{"formula": "Cd3SSe2", "sg": "Immm", "xc": "PBEsol", "V/N [Å3/atom]": 21.3}
{"formula": "ordered Sn0.5Ge0.25Si0.25", "sg": "#160", "case": "+3.6% biaxial strain in the (0001) plane", "xc": "PBE", "V/N [Å3/atom]": 30.6}
{"formula": "B2 NiMn", "sg": "#221", "case": "at 4 GPa", "xc": "r2SCAN", "V/N [Å3/atom]": 12.1, "expt.": "NiMn (Pm-3m) at ambient pressure: volume 13.23 Å³/atom (diffraction)"}
{"formula": "Zn2SSe", "sg": "R3m", "xc": "PBEsol+D3(BJ)", "V/N [Å3/atom]": 20.1}
{"formula": "Nb2CoInS2", "sg": "#6", "case": "-1.5% biaxial strain in the (001) plane", "xc": "PBE", "V/N [Å3/atom]": 16.4}
{"formula": "Ba2GaNbO6", "sg": "Pmm2", "xc": "PET-OMAD-S (machine-learned potential)", "remark": "doubtful", "V/N [Å3/atom]": 13.1}
{"formula": "copper(II) selenide (CuSe)", "sg": "#129", "xc": "rev-vdW-DF2", "remark": "doubtful", "V/N [Å3/atom]": 18.9, "expt.": "CuSe (P63/mmc): volume 19.31 Å³/atom (diffraction)"}
{"formula": "rock salt indium nitride", "sg": "#225", "xc": "LDA", "V/N [Å3/atom]": 12.4, "expt.": "InN (P63mc): volume 15.39 Å³/atom (diffraction)"}
{"formula": "AlSbO4", "sg": "P3221", "xc": "PBEsol", "V/N [Å3/atom]": 15.3}
{"formula": "B2 cesium chloride", "case": "+1.5% biaxial strain in the (001) plane", "xc": "CHGNet 0.3.0 (machine-learned potential)", "V/N [Å3/atom]": 38.4, "expt.": "unstrained CsCl (Pm-3m): volume 34.84 Å³/atom (diffraction)"}
{"formula": "tin dioxide (SnO2)", "sg": "#180", "xc": "rigid-ion Morse (force field)", "V/N [Å3/atom]": 24.0, "expt.": "SnO2 (P42/mnm): volume 11.92 Å³/atom (diffraction)"}
{"formula": "Ti5CN4", "sg": "#166", "case": "-2% biaxial strain in the (0001) plane", "xc": "PET-OMAD-S (machine-learned potential)", "V/N [Å3/atom]": 9.2}
{"formula": "ordered Cd0.25Hg0.25Zn0.5S", "sg": "#1", "case": "Cm order with 54% unlike pairs", "xc": "PET-OMat-S (machine-learned potential)", "V/N [Å3/atom]": 23.2}
{"formula": "Pb3Zr2TiO9", "sg": "#6", "xc": "PBEsol", "V/N [Å3/atom]": 13.9}
{"formula": "ThO2", "sg": "Pnma", "xc": "LDA", "V/N [Å3/atom]": 13.2, "expt.": "ThO2 (Fm-3m): volume 14.63 Å³/atom (diffraction)"}
{"formula": "Fe7Ni", "sg": "#12", "xc": "PET-OMat-S (machine-learned potential)", "V/N [Å3/atom]": 11.5}
{"formula": "Ag6BiSbO8", "sg": "P2", "xc": "MACE-MPA-0 (machine-learned potential)", "V/N [Å3/atom]": 15.2}
{"formula": "mercuric fluoride (HgF2)", "sg": "#225", "case": "at 10 GPa", "xc": "LDA", "V/N [Å3/atom]": 12.7, "expt.": "HgF2 (Fm-3m) at ambient pressure: volume 14.17 Å³/atom (diffraction)"}
{"formula": "Co4HfZrSi4", "sg": "C2/m", "case": "-1% biaxial strain in the (100) plane", "xc": "PBE", "V/N [Å3/atom]": 13.3}
{"formula": "FePtSb", "sg": "#189", "xc": "SevenNet-l3i5 (machine-learned potential)", "V/N [Å3/atom]": 16.7}
{"formula": "PrBi2O4I", "sg": "#123", "xc": "PBEsol", "V/N [Å3/atom]": 18.5, "expt.": "volume 18.94 Å³/atom (diffraction)"}
{"formula": "ordered Ga0.625Al0.375As0.5Sb0.5", "sg": "#8", "case": "+1% uniaxial strain along [100]", "xc": "SevenNet-l3i5 (machine-learned potential)", "V/N [Å3/atom]": 26.9}
{"formula": "W3CrN4", "sg": "#12", "case": "at 10 GPa", "xc": "SevenNet-l3i5 (machine-learned potential)", "V/N [Å3/atom]": 9.5}
{"formula": "Pb2SbNbO6", "sg": "#38", "case": "+2.4% biaxial strain in the (001) plane", "xc": "PBEsol", "V/N [Å3/atom]": 15.7}
{"formula": "CuSrH3", "sg": "#221", "xc": "PBEsol", "V/N [Å3/atom]": 10.2}
{"formula": "NaMgAs", "sg": "#129", "xc": "PET-OMAD-S (machine-learned potential)", "V/N [Å3/atom]": 22.8, "expt.": "volume 23.18 Å³/atom (diffraction)"}
{"formula": "Bi4Sb2Te9", "sg": "#12", "xc": "PET-OMat-S+D3(BJ) (machine-learned potential)", "V/N [Å3/atom]": 33.3}
{"formula": "PbSn2O3", "sg": "P4/nmm", "xc": "rev-vdW-DF2", "V/N [Å3/atom]": 18.8}
{"formula": "CoFeN2", "sg": "#115", "case": "+1.6% biaxial strain in the (001) plane", "xc": "PBEsol", "V/N [Å3/atom]": 9.3}
{"formula": "Fe3Ni3Se8", "sg": "#12", "xc": "LDA", "V/N [Å3/atom]": 15.2}
{"formula": "ordered Ge0.75Si0.25O2", "sg": "#3", "case": "-1% biaxial strain in the (001) plane", "xc": "PBE", "V/N [Å3/atom]": 9.0}
{"formula": "wurtzite gallium nitride", "sg": "#186", "case": "+4.5% biaxial strain in the (0001) plane", "xc": "GFN1-xTB (tight binding)", "V/N [Å3/atom]": 13.9, "expt.": "unstrained GaN (P63mc): volume 11.52 Å³/atom (diffraction)"}